First-principles data

Bi8Te3 (bismuth telluride) (#166) by r2SCAN+rVV10 -> volume per atom 35.0 A^3/atom
Si1 Te3 (#62) by r2SCAN meta-GGA -> volume per atom 35.5 A^3/atom
NaBa3TaO6 (sodium barium tantalum oxide) (#167) by HSE06 hybrid DFT -> volume per atom 16.6 A^3/atom
As1 Br2 Er2 (#164) by r2SCAN+D4 -> volume per atom 27.4 A^3/atom
Heusler Rh2CuSn by r2SCAN+rVV10 -> volume per atom 14.4 A^3/atom; vs measured: volume = 14.51 Å³/atom (diffraction)
SrErF5 (strontium erbium fluoride) (#14) by r2SCAN+rVV10 -> volume per atom 13.1 A^3/atom
YMgNi2Si2 (yttrium magnesium nickel silicide) (#164) by GGA-PBEsol -> volume per atom 15.3 A^3/atom
Y2OsC2 (yttrium osmium carbide) (#62) by r2SCAN+rVV10 -> volume per atom 16.1 A^3/atom
Bi2Ti4O11 (C2/m) by HSE06 hybrid DFT -> volume per atom 12.1 A^3/atom; vs measured: volume = 12.24 Å³/atom (diffraction)
bismuth(III) telluride (#12) by r2SCAN+rVV10 -> volume per atom 34.8 A^3/atom; vs measured: Bi2Te3 (R-3m): volume = 33.87 Å³/atom (diffraction)
RuCuBe2 intermetallic (#123) by r2SCAN meta-GGA -> volume per atom 10.1 A^3/atom
Ag8Cd4Sn3ReSe12S4 (Cm) by r2SCAN+rVV10 -> volume per atom 26.2 A^3/atom